With PET-OMat-S+D3(BJ) (machine-learned potential), we obtain for ZrS2 (P-3m1) (-1% biaxial strain in the (0001) plane) a volume of 21.5 Å³ per atom.
With PET-OMAD-S (machine-learned potential), we obtain for C54 TiSi2 (Fddd) (+2% uniaxial strain along [001]) a volume of 14.0 Å³ per atom. Experimentally, unstrained TiSi2 (Fddd) has a volume of 14.14 Å³/atom (diffraction).